Computed values

Formula  Space group  Case  Theory  Remark  Result  observed
MnVO3 (manganese vanadium oxide)  R3c, no. 161  -  rev-vdW-DF2  -  calculated band gap 0.00 eV  -
KLiNb2O6 (potassium lithium niobium oxide)  R3m, no. 160  R3m atomic arrangement with 70% mixed pairs  DFT-r2SCAN  -  volume 14.5 Å³ per atom  -
CdInAlO4 (cadmium indium aluminum oxide)  -  two-dimensional structure  HSE06@PBE  doubtful  electron affinity 4.44 eV  -
Co4GeSi3  R3, no. 146  biaxially strained by -0.5% in the (0001) plane  DFT-PBE  -  energy relative to the unstrained cell 0.734 meV/atom; mean in-plane stress, positive in tension -1.904 GPa  -
Lu2TaNbO8 (lutetium tantalum niobium oxide)  P2, no. 3  [100] axis strained uniaxially by -0.75%  DFT-PBE  -  longest distance from Lu to its first shell of neighbours 2.573 Å; mean transverse strain 0.285 %  -
ZnCdNi4O8 (zinc cadmium nickel oxide)  F-43m, no. 216  -  DFT-PBE  doubtful: it includes the strain energy of another functional's geometry  formation energy -0.87 eV per atom  -
TbFeGe  P-6m2  -  DFT-PBE  -  volume 19.2 Å³ per atom  -
Sn7Ge2Si7  P3m1, no. 156  -  GFN1-xTB (tight binding)  -  shear modulus (Hill average) 17.30 GPa; Young's modulus (Hill average) 46.86 GPa; elastic constant C11 72.37 GPa; elastic constant C12 31.80 GPa; elastic constant C13 44.57 GPa; elastic constant C33 116.9 GPa  -
Tl2Te5  I4/m  +1.6% biaxial strain in the (110) plane, other dimensions held  DFT (LDA)  -  calculated band gap 0.00 eV  -
lead selenide  Fm-3m, no. 225  pressurized to 4 GPa  GFN1-xTB (tight binding)  -  bulk modulus 111 GPa  PbSe (Fm-3m) at ambient pressure: bulk modulus = 54.1 GPa
InGa7P8 (indium gallium phosphide)  P3m1, no. 156  under biaxial strain of +3% in the (0001) plane, other dimensions fixed  revPBE  -  calculated band gap 0.80 eV  -
PZT 50/50  P4mm, no. 99  -  DFT-PBEsol  -  bulk modulus 113 GPa  PbZr0.5Ti0.5O3 (alloy): bulk modulus = 76 GPa (ceramic, sample possibly porous)
Sb2STe2  C2/m, no. 12  +1.5% shear, axes [010] and [100]  PBE+D3(BJ)  -  mean distance to the nearest neighbour 2.818 Å; shortest distance from Sb to its first shell of neighbours 2.641 Å; longest distance from Sb to its first shell of neighbours 3.160 Å  -
Ta  Im-3m  -  WC  -  bulk modulus 208 GPa  bulk modulus = 200 GPa (bcc)
PbGeZrTiO6  Pmm2, no. 25  lattice parameters set to SnPbZrTiO6 values  DFT-PBE  -  hole mass (harmonic mean over directions) 0.716 m_e  -
intermetallic Sr4PdPb  Pmn2_1, no. 31  [010] axis strained uniaxially by -3.6%  DFT-PBE  -  longest distance from Pb to its first shell of neighbours 3.897 Å; mean transverse strain 1.109 %  -